Computed values

We ran rVV10 on P2Se3 (space group P-3m1) (on the lattice of As2Se3) and found that its calculated bandgap is 0.00 eV.
When AlLiS2 (space group P-3m1, No. 164) is calculated with PET-MAD-S 1.6 (machine-learned potential), the G_Hill is 43.23 GPa, the aggregate Young's modulus Y (VRH) is 106.6 GPa, the stiffness matrix element C11 is 165.7 GPa, the stiffness matrix element C12 is 52.42 GPa, the stiffness matrix element C13 is 15.24 GPa and the stiffness matrix element C33 is 118.8 GPa.
We ran r2SCAN on VGeS4 (space group I41md) and found that its atomic volume is 19.0 Å^3/atom.
We ran PET-MAD-S 1.6 (machine-learned potential) on In2Ru3Ta (space group P4/mmm, No. 123) and found that its atomic volume is 16.3 Å^3/atom.
In experiments on unstrained InCuS2 (I-42d), the highest zone-centre phonon is 328 cm⁻¹ (infrared spectroscopy). We ran LDA on CuAu-type InCuS2 (under biaxial strain of -1.5% in the (110) plane) (remark: without LO-TO splitting) and found that its highest optical phonon frequency at Γ is 321 cm^-1.
We ran PET-OMat-S (machine-learned potential) on CoSbS (space group Pmn21, No. 31) (fixed CoAsS cell) (remark: without LO-TO splitting) and found that its highest optical phonon frequency at Γ is 439 cm^-1.
When LaRbO2 (space group R3m, No. 160) (fixed CsLaO2 cell) is calculated with HSE06+BSE, the n at 589 nm including e–h interaction is 2.011.
We ran r2SCAN on Au5Sr (space group P6/mmm, No. 191) (remark: without LO-TO splitting) and found that its highest optical phonon frequency at Γ is 171 cm^-1.
When Mo2VTiN2 (space group Imm2, No. 44) is calculated with r2SCAN+SOC, the heat of formation is -0.80 eV atom⁻¹.
When K3FrF4 (space group Cmmm, No. 65) is calculated with r2SCAN, the atomic volume is 21.5 Å^3/atom.
When IrPS (space group P213, No. 198) (+1.2% uniaxial deformation along [001]) is calculated with SevenNet-0 (machine-learned potential) (remark: without LO-TO splitting), the highest optical phonon frequency at Γ is 359 cm^-1.
When Pt2Na2P2S7O (space group Cm, No. 8) is calculated with r2SCAN, the average distance from S to its 2 nearest neighbors is 2.191 angstrom and the average distance from O to its 2 nearest neighbors is 1.852 angstrom.
As measured, unstrained NaSbSe2 (Fm-3m) has a band gap of 1.3 eV (298 K, approximate). We ran WC on NaSbSe2 (space group R-3m, No. 166) (+1.5% (11-20) biaxial strain, out-of-plane dimension fixed) and found that its calculated Eg (direct) is 0.935 eV.
We ran LDA on RbKBaSrBr6 (space group R3) (remark: doubtful: it relaxed to a cell whose proportions differ from the given one's by over 8%) and found that its electron effective mass m* is 0.38 mₑ.
We ran r2SCAN+SOC on RhTa5 (space group P4/mmm, No. 123) (+2% (001) biaxial strain, out-of-plane dimension fixed) and found that its electronic density of states near the Fermi level (within about 0.2 eV) is 0.833 states/eV per atom, its elastic strain energy is 20.80 meV atom⁻¹ and its average of the two in-plane principal stresses (tension taken as positive) is 9.110 GPa.
When NiNbSi2 (space group P4/nmm, No. 129) is calculated with r2SCAN, the electronic density of states near the Fermi level (within about 0.2 eV) is 0.396 states/eV per atom, the spin polarization near EF is -23.78 % and the maximum site-projected spin moment is 0.434 Bohr magnetons.
We ran HSE06 on LaAgOSe (space group P4/nmm) and found that its calculated Eg (direct) is 2.181 eV.
We ran PET-MAD-S 1.6 (machine-learned potential) on wurtzite CdSe (space group P63mc, No. 186) (applied [1-100]–[0001] shear of +3.38%) and found that its elastic strain energy is 1.341 meV atom⁻¹ and its shear stress σs is 0.409 GPa.
We ran PBEsol on HSE06 bands + spin-orbit coupling on ordered Sc0.5Al0.5N (space group C2/m, No. 12) and found that its mean mobility of electrons over crystal directions at 300 K is 283.1 cm²/Vs, its longitudinal electron mobility (parallel to stress, 300 K) is 333.9 cm²/Vs, its average electron mobility perpendicular to the stress at 300 K is 257.6 cm²/Vs, its hole mobility at 300 K averaged over x, y and z is 193.5 cm²/Vs, its hole mobility along the stress direction at 300 K is 151.3 cm²/Vs and its average hole mobility perpendicular to the stress at 300 K is 214.5 cm²/Vs.
We ran GLLB-SC on GaIn2P2As (space group I-4m2, No. 119) (under biaxial strain of -1.5% in the (001) plane) and found that its calculated bandgap is 1.07 eV.
We ran PBEsol on InGa3P3As (space group Amm2) (-0.5% uniaxial strain along [001]) and found that its elastic strain energy is 0.137 meV atom⁻¹ and its uniaxial stress σ (positive in tension) is -0.397 GPa.
We ran r2SCAN on YLa2MgN (space group P4/mmm, No. 123) (fixed MgLa2InN cell) and found that its electronic density of states near the Fermi level (within about 0.2 eV) is 1.039 states/eV per atom.
When HgMg3S2Se2 (space group R3m, No. 160) is calculated with PET-MAD-S 1.6 (machine-learned potential), the atomic volume is 25.4 Å^3/atom.
When In3BP2Sb2 (space group Pmm2) is calculated with r2SCAN, the calculated bandgap is 0.00 eV.